Calculated properties

hexagonal La2Co2Te [P63/mmc] / r2SCAN / ΔEf: -0.70 eV per atom
tetragonal Rb2AgPtBr6 [I4/mmm] / HSEsol / magnetic moment per atom: 0.06 μ_B/atom
Ca2Ni5O8 [C2/m] / r2SCAN+U / magnetic moment per atom: 0.27 μ_B/atom
tetragonal BaCd2As2 [I4/mmm] / HSE06 / signed distance to the hull of all other phases (positive above): 71 meV/atom
monoclinic Cs2BaSrBi2 [P21/m] / r2SCAN+rVV10 / ΔEf: -0.92 eV per atom
rhombohedral lanthanum titanium trioxide (LaTiO3) [R-3c], double counting: following, kelvin: 600 / PBEsol+DMFT at 600 K, paramagnetic / paramagnetic DMFT band gap: 0.0 eV / DMFT mass renormalization: 2.7 / Sommerfeld parameter γ per f.u. in dynamical mean-field theory (DMFT): 19.8 mJ/(mol K²) / largest long-lived local moment of the paramagnet along a single axis from dynamical mean-field theory: 0.6 Bohr magnetons / maximum root-mean-square z component of the instantaneous local moment in DMFT: 1.34 Bohr magnetons [measured: LaTiO3 (perovskite): band gap = 0.2 eV (Mott insulator)]
KNi2Sn3As2 [P-6m2] / the learned potential PET-OMATPES, at its own relaxed structure and not DFT's / equilibrium volume predicted by a machine-learned interatomic potential: 22.44 Å³ per atom / MLFF-predicted E_form after MLFF relaxation: -0.246 eV per atom / energy relative to competing phases from a machine-learning potential at its own optimized geometries: 92 meV/atom
PtAuSn3Sb3 [P-1] / r2SCAN / bulk modulus: 78 GPa
orthorhombic LuSc2Co [Cmcm] / PBEsol / atomic volume: 20.4 Å³ per atom
Rb4Fe3Cl12 [R-3m] / r2SCAN+U+rVV10 / magnetic moment per atom: 0.00 μ_B/atom
tetragonal Tl2AgCuTe2 [P4/nmm] / r2SCAN / atomic volume: 28.2 Å³ per atom
rhombohedral Y2Co9Ni8 [R-3m], double counting: fixed, kelvin: 600 / PBEsol+DMFT at 600 K with a fixed double counting / magnetic-ion contribution to the states at the poorer edge of the DMFT gap (0 if there is no gap or a wide band sets it): 0.0 %
hexagonal Li2Yb3ZnSn3 [P-6m2] / r2SCAN / ΔEf: -0.61 eV per atom
SiF4 [I-43m] / r2SCAN / density: 2.23 g/cm^3 / signed distance to the hull of all other phases (positive above): -3342 meV/atom / E_coh: 5.02 eV per atom [measured: density = 2.12 g/cm³ (cubic)]
tetragonal lead chlorofluoride (PbClF) [P42/mmc] / HSE06 / atomic volume: 23.9 Å³ per atom [measured: PbClF (P4/nmm): volume = 20.40 Å³/atom (diffraction)]
cubic barium hexafluorostannate (BaSnF6) [Fm-3m] / PBE / magnetic moment per atom: 0.00 μ_B/atom
cubic PdAsS [P213] / PBE / atomic volume: 18.2 Å³ per atom [measured: volume = 17.56 Å³/atom (diffraction)]
rhombohedral RbCeTe2 [R-3m] / PBE / density: 4.87 g/cm^3 / signed distance to the hull of all other phases (positive above): -111 meV/atom / E_coh: 3.86 eV per atom
ThRuP [P-6m2] / r2SCAN+rVV10 / atomic volume: 19.6 Å³ per atom
monoclinic Cs2MnO3 [C2/c] / r2SCAN+U / computed E_gap: 2.42 eV
hexagonal ZrRu3B2 [P6/mmm] / r2SCAN (remark: the magnetic order is undecided) / magnetic moment per atom: 0.00 μ_B/atom
triclinic Fe5Nb2O12 [P1] / r2SCAN+U / atomic volume: 11.1 Å³ per atom
K2Fe2PdO5 [R32] / r2SCAN / magnetic moment per atom: 0.00 μ_B/atom
orthorhombic yttrium fluoride (YF3) [Cmcm] / r2SCAN / computed direct gap Eg^dir: 8.44 eV
rhombohedral NiCoO3 [R-3], transition: Curie / r2SCAN+U fit to orders, Monte Carlo / Curie point from a fit to magnetic orderings: 126 K
monoclinic La2AlMoO6 [P21/c] / r2SCAN / ΔEf: -3.15 eV per atom
tetragonal CsTl4 [I4/mmm] / r2SCAN / ΔEf: -0.12 eV per atom
triclinic Rb2Al2Se3S [P-1] / HSE06 / computed direct gap Eg^dir: 3.85 eV
orthorhombic CsRbSe3 [Cmc21] / r2SCAN / atomic volume: 36.6 Å³ per atom
cubic NaMn3O4 [Pm-3m] / HSE06 / electronic band gap at the HSE06 level: 0.00 eV
orthorhombic TiPt [Cmcm] / r2SCAN / density: 12.54 g/cm^3 / DOS at EF: 0.25 per eV per atom
orthorhombic Eu4Cl7F [Pmn21] / r2SCAN+rVV10 / largest local moment: 6.81 Bohr magnetons / μ_0M_s: 1.18 T / energy by which FM order is favored over the best competing order: 2 meV per magnetic atom